We ran HSEsol on Cs2AgNbSe4 (Fddd) and found that its volume is 34.2 Å3/atom. When Cs2AgNbSe4 (Fddd) is measured, the volume is 34.89 Å³/atom (diffraction).
When MnGa3 (P42/mnm) is calculated with DFT-r2SCAN, the volume is 16.6 Å3/atom.
We ran r2SCAN+rVV10 on triclinic Ti₂WO₇ (P1, triclinic) and found that its volume is 12.4 Å3/atom.
When Gd2SnO4 (C2/c) is calculated with r2SCAN+rVV10, the volume is 16.0 Å3/atom.